Computed values

## PrNi5 [#191]
MS2 results
volume: 13.6 Å³/atom
experiment: volume 14.17 Å³/atom (diffraction)